DFT results

1. tungsten(VI) oxide (space group P-42<sub>1</sub>m, tetragonal), -1.6% strain applied along the [001] axis: PET-OMat-S (machine-learned potential) (remark: doubtful) volume 14 Å³/atom; vs observed: unstrained WO3 (P21/c): volume = 13.24 Å³/atom (diffraction)
2. Ge12 Pb1 Sn3 (space group P3m1, trigonal), -0.5% strain applied along the [11-20] axis: PET-OMat-S (machine-learned potential) volume 27 Å³/atom